First-principles data

| Formula | Space group | Theory | Result | observed |
|---|---|---|---|---|
| vanadium nickel silicide (V2NiSi) | P4/mmm | HISS | average volume per atom 11.8 Å3/atom | - |
| Be2Cd3S3Se2 | R3m | DFT (r2SCAN) | CBM effective mass 0.20 m_0 | - |
| strontium hafnium oxide (SrHfO3) | Cmcm | evGW@r2SCAN | calculated band gap Eg 5.31 eV | SrHfO3 (cubic perovskite, Pm-3m): band gap = 6.1 eV |
| niobium oxide (Nb2O5) | P21/m | rVV10 | average volume per atom 13.0 Å3/atom | Nb2O5 (C2/c): volume = 11.91 Å³/atom (diffraction) |